Simulation summary

1. CuIr2Ba (#160): hybrid DFT (HSE06) calculated band gap E_g 0.0 eV
2. La2PdZnAs2O2 (P-4m2), +1.6% biaxial strain in the (110) plane: hybrid DFT (HSE06) calculated band gap E_g 0.0 eV
3. AuPd3 (#139), -0.75% biaxial strain in the (100) plane: hybrid DFT (HSE06) calculated band gap E_g 0.0 eV
4. ZnCu5Se (#123), on the lattice of Ni5ZnSe: DFT (r2SCAN) calculated band gap E_g 0.0 eV
5. AuFe4Hf (#216): r²SCAN+rVV10 calculated band gap E_g 0.0 eV
6. yttrium orthoaluminate (#156), -3% biaxial strain in the (0001) plane, other dimensions held: DD-r²SCANH calculated band gap E_g 6.2 eV
7. WNb2CN2 (#38), +4.5% shear strain between [010] and [001]: hybrid DFT (HSE06) calculated band gap E_g 0.0 eV
8. zinc silicon nitride (#166), +0.5% uniaxial strain along [11-20]: hybrid DFT (HSE06) calculated band gap E_g 3.7 eV
9. niobium subcarbide (#164), +1.6% biaxial strain in the (10-10) plane: hybrid DFT (HSE06) calculated band gap E_g 0.0 eV; vs experimental value: unstrained NbC0.5 (alloy, orthorhombic): band gap = 0 eV (a metal, no gap)
10. GeSbSe3 (R-3): HSE06+D3(BJ) calculated band gap E_g 0.4 eV
11. HfCu2Se3 (#11): hybrid DFT (HSE06) calculated band gap E_g 1.1 eV
12. AuAg2Pd9 (#164): DFT (r2SCAN) calculated band gap E_g 0.0 eV
13. ordered Ga0.75Al0.25As (#8): PBE0 calculated band gap E_g 1.4 eV; vs experimental value: Ga0.75Al0.25As (alloy, F-43m): band gap = 1.81 eV (film, 300 K, direct, reflectivity)
14. Mg5Sr (#191), on the lattice of SrIn5: AM05 calculated band gap E_g 0.0 eV
15. Zn3Cd2S3Se2 (#160): hybrid DFT (HSE06) calculated band gap E_g 1.7 eV
16. ordered Ga0.6Al0.4N (#44): DD-RSH-CAM calculated band gap E_g 4.4 eV; vs experimental value: Ga0.6Al0.4N (alloy, wurtzite, P63mc): band gap = 4.22 eV (film, 295 K, optical transmission)
17. CaHfSi2O7 (C2): hybrid DFT (HSE06) calculated band gap E_g 6.9 eV
18. Ni7Ge (#225), +3.6% biaxial strain in the (001) plane: WC calculated band gap E_g 0.0 eV
19. SnHgCu2S2Te2 (#42): hybrid DFT (HSE06) (remark: doubtful) calculated band gap E_g 0.4 eV
20. BaCuGa (P4/nmm), on the lattice of BaPdGa: HISS calculated band gap E_g 0.0 eV
21. ordered CaGa0.5Al0.5 (#160): rVV10 calculated band gap E_g 0.0 eV
22. LiTaF6 (Fm-3m): N12-SX calculated band gap E_g 8.6 eV
23. GaNaSTe (#164), on the lattice of InGaSTe: HSE06+D3(BJ) calculated band gap E_g 0.0 eV
24. TiSrSi2O7 (#63): hybrid DFT (HSE06) calculated band gap E_g 5.8 eV